DFT results

Ga3AlN2P2 [P3m1] was studied in PBE, where its mean density of states in a window of roughly ±0.2 eV centred on EF equals 0.087 states/eV per atom.
GaAlN₂ (gallium aluminum nitride) [R3m, no. 160] was studied in PBE+D3(BJ), where its lowest optical phonon frequency at Γ (imaginary shown as negative) equals 180.5 1/cm.
Ge₃Si [P-4m2, no. 115] (-0.75% uniaxial deformation along [100]) was studied in PBE, where its c equals 5.697 Å, its crystallographic density Dx equals 4.464 g cm⁻³, its mean nearest-neighbour distance equals 2.447 Å, its min. Ge–1NN distance equals 2.435 Å, its maximum distance from Ge to its first-shell neighbors equals 2.482 Å and its average lateral strain equals 0.140 %.
Within rev-vdW-DF2, SbMnO₃ [I4mm, no. 107] is found to have a max. atomic spin moment ms of 3.284 Bohr magnetons.
InGaAl₄P₆ (indium gallium aluminum phosphide) [C222, no. 21] (-0.75% uniaxial deformation along [010]) was studied in SevenNet-l3i5 (machine-learned potential), where its average volume per atom equals 21.6 Å³ per atom.
Measurements on unstrained LaScO3 (Pnma) find a band gap of 6.0 eV (onset of optical conductivity). LaScO₃ (lanthanum scandium oxide) [P3m1, no. 156] (in the unit cell of LaYO₃) was studied in HSE06, where its theoretical bandgap equals 4.91 eV.
RuCu intermetallic [Pm-3m, no. 221] (P = 12 GPa) was studied in PBE, where its theoretical bandgap equals 0.00 eV.
Within PBEsol, In₃GaP₃As [R3m, no. 160] (+2% (0001) biaxial strain, out-of-plane dimension fixed) (remark: doubtful: the gap is so narrow that the bands may be crossed or inverted) is found to have a theoretical lowest direct bandgap of 0.022 eV.
BaSrTa2O6 [Fm-3m] was studied in SevenNet-0 (machine-learned potential), where its lowest optical phonon frequency at Γ (imaginary shown as negative) equals 74.99 1/cm.
Within HSE06@PBE, GaAlAs₂ (gallium aluminum arsenide) [P3m1, no. 156] is found to have a theoretical lowest direct bandgap of 1.255 eV.
EuPd₂Ge₂ (europium palladium germanide) [P4/nmm, no. 129] (P = 4 GPa) was studied in CHGNet 0.3.0 (machine-learned potential), where its average volume per atom equals 18.9 Å³ per atom.
SnGe₄SeTe₄ [Cm, no. 8] (+1% equibiaxial strain in (010)) was studied in PET-OMAD-S (machine-learned potential), where its average volume per atom equals 26.6 Å³ per atom.
TaTiV₂O₈ (tantalum titanium vanadium oxide) [Cm, no. 8] was studied in MACE-MPA-0 (machine-learned potential), where its lowest optical phonon frequency at Γ (imaginary shown as negative) equals 80.63 1/cm.
Within PBE, SnCdSeTe [P4/mmm, no. 123] (in the unit cell of SnGeSeTe) is found to have a theoretical bandgap of 0.00 eV.
When unstrained BaTiO3 (orthorhombic perovskite, Amm2) is measured, the static permittivity is 800 (213 to 268 K, approximate, below 100 MHz). Within PBE, BaTiO₃ (barium titanium oxide) [Amm2, no. 38] (+3% uniaxial deformation along [010]) is found to have a static dielectric constant of 42.1.
Within PBEsol, TiTaO₄ (titanium tantalum oxide) [P-4m2, no. 115] (P = 8 GPa) is found to have a mean density of states in a window of roughly ±0.2 eV centred on EF of 0.734 states/eV per atom, a spin polarization near EF of 80.16 % and a max. atomic spin moment ms of 0.655 Bohr magnetons.
Bi₃AlO₆ (bismuth aluminum oxide) [R3, no. 146] (+1.5% equibiaxial strain in (0001)) was studied in PBE, where its cell parameter a equals 5.913 Å, its c equals 14.68 Å, its crystallographic density Dx equals 8.405 g cm⁻³, its mean nearest-neighbour distance equals 2.084 Å, its min. O–1NN distance equals 1.952 Å and its maximum distance from O to its first-shell neighbors equals 2.028 Å.
Within PBEsol, SrCd₂As₂ (strontium cadmium arsenide) [P-3m1, no. 164] (remark: without LO-TO splitting) is found to have an ω_max(Γ) of 170 1/cm.
Cd₃Se₂Te [Cmc2₁, no. 36] (uniaxial ε_[100] = -3.6%, ε⊥ = 0) was studied in bond-order (force field), where its E(ε) − E(0) equals 6.890 meV atom⁻¹ and its uniaxial stress (tension positive) equals -2.451 GPa.
Within AM05, Cd₂ZnS₃ (cadmium zinc sulfide) [I-4m2, no. 119] is found to have an average volume per atom of 23.4 Å³ per atom.
CrTiTaN₃ (chromium titanium tantalum nitride) [P-3m1, no. 164] was studied in PBEsol, where its magnetization M equals 0.33 μ_B/atom.
Within PBE, Mg₂LiSc₃In₂ intermetallic [P-4m2, no. 115] is found to have a formation enthalpy of -0.28 eV/atom.
GaAlPSb [Pmm2] (+4.5% shear strain between [010] and [001]) was studied in PBEsol, where its E(ε) − E(0) equals 6.954 meV atom⁻¹ and its tangential stress equals 2.036 GPa.
Measurements on unstrained ZrFe6Ge6 (P6/mmm) find a volume of 13.59 Å³/atom (diffraction). Within r2SCAN, ZrFe₆Ge₆ (zirconium iron germanide) [P6/mmm, no. 191] (+1.2% equibiaxial strain in (11-20)) is found to have an average volume per atom of 14.2 Å³ per atom.